Au₅Ag intermetallic (P2/m, #10) by GGA-PBEsol → volume 16.9 Å³/atom
LaRh₂B₂O (I4/mmm, #139) by r²SCAN (remark: without LO-TO splitting) → highest-frequency Γ mode without LO–TO splitting 605 cm⁻¹
magnesium cadmium zinc telluride (Mg₂CdZnTe₄) (P4̄m2, #115), +3% (110) biaxial strain, out-of-plane dimension fixed by LDA+U → lowest zone-centre optic mode frequency (negative when imaginary) 35.26 cm⁻¹
SrMgZn₂Al₂ intermetallic (P3̄m1, #164) by r²SCAN → formation energy per atom -0.21 eV per atom
lutetium yttrium aluminum oxide (Lu₂YAlO₆) (R3̄, #148) by r²SCAN → modulus of rigidity (Hill average) 76.29 GPa, Young's modulus (Voigt–Reuss–Hill average) 193.7 GPa, second-order elastic constant C11 340.5 GPa, second-order elastic constant C12 125.7 GPa, second-order elastic constant C13 48.37 GPa
manganese boride (Mn₂B) (I4/mcm, #140), biaxial ε∥ = +2%, (100) plane by r²SCAN → lowest zone-centre optic mode frequency (negative when imaginary) 202.6 cm⁻¹
Sc₂Si₄O₁₁ (P1̄, #2) by GW (G0W0 from r2SCAN) → calculated band gap 7.41 eV
indium aluminum antimonide (In₂AlSb₃) (Cm, #8) by MACE-MPA-0 (machine-learned potential) → max. Γ phonon freq. (computed cell) 285.6 cm⁻¹
double perovskite Ca₃WO₆, [100]–[010] shear strain: +0.75% by DD-r2SCANH → calculated band gap 5.71 eV; vs experiment: unstrained Ca3WO6 (P21/c): band gap 3.6 eV (powder, diffuse reflectance)
Li₃Tl intermetallic (Fm3̄m, #225), biaxial ε∥ = +0.5%, (111) plane by PBEsol+SOC → electronic density of states near the Fermi level (within about 0.2 eV) 0.395 states/eV per atom, mean magnitude of the group velocity on the Fermi surface 7.880 10⁵ m/s
VRu2Zn (P4/mmm) by r²SCAN → product of resistivity and electron mean free path in the ab plane 8.315 10⁻¹⁶ Ω m², ρ0 × λ (∥ c) 15.27 10⁻¹⁶ Ω m²
Pt₂S₃Se (Pm, #6) by rVV10 → formation energy per atom -0.44 eV per atom
CdZnSnSe4 (I-4), +1% biaxial strain in the (001) plane by HSE06 → calculated minimum direct energy gap 1.779 eV
CuGa₂AsSeS (C222₁, #20) by r²SCAN → volume 21.0 Å³/atom
C (R3̄m, #166), +2.4% [0001] uniaxial strain by LDA → volume 9.1 Å³/atom; vs experiment: unstrained C (Fd-3m): volume 5.67 Å³/atom (313 K, diffraction)
MgZnIn intermetallic (P6̄2m, #189) by HSE06 (remark: without LO-TO splitting) → highest-frequency Γ mode without LO–TO splitting 200 cm⁻¹